Calculated properties

* spinel ZnCr2O4, collinear AFM, moments changing sign from one (001) plane to the next: PBEsol+U largest spin moment on one atom 2.678 μB
* Ca3LaVO6 (C2/c): r2SCAN meta-GGA largest spin moment on one atom 1.770 μB
* NaFeP3O9 (P-6c2, hexagonal): r2SCAN meta-GGA largest spin moment on one atom 3.700 μB
* Co2MnFe3O8 (R-3m): PBE+U largest spin moment on one atom 4.280 μB
* Ag2TiCrO4 (silver titanium chromium oxide) (Imma, orthorhombic): PBE+U largest spin moment on one atom 3.750 μB
* MnTiO3 (manganese titanium oxide) (R3c, rhombohedral), under biaxial strain of +1.5% in the (0001) plane: r2SCAN meta-GGA largest spin moment on one atom 4.458 μB, energy relative to the unstrained cell 4.849 meV/atom, mean in-plane stress, positive in tension 5.108 GPa [experiment: unstrained MnTiO3 (R3c): ordered moment = 3.9 μB (for Mn, at 2 K, by neutron diffraction)]
* Gd3Au3Sb4 (I-43d): PBE+U largest spin moment on one atom 6.910 μB
* Sr2FeBiO6 (strontium iron bismuth oxide) (Fm-3m, cubic): r2SCAN meta-GGA (remark: not the ground state) largest spin moment on one atom 2.942 μB
* BaSr2Co3O6 (barium strontium cobalt oxide) (P6322, hexagonal): r2SCAN meta-GGA largest spin moment on one atom 2.460 μB
* CeIr2Ga2 (I4/mmm): DFT-LDA largest spin moment on one atom 0.333 μB
* Mn2CoSb2O8 (P21/c, monoclinic): r2SCAN meta-GGA largest spin moment on one atom 4.480 μB
* K2NiF4-type Rb2MnF4: DFT-LDA largest spin moment on one atom 4.776 μB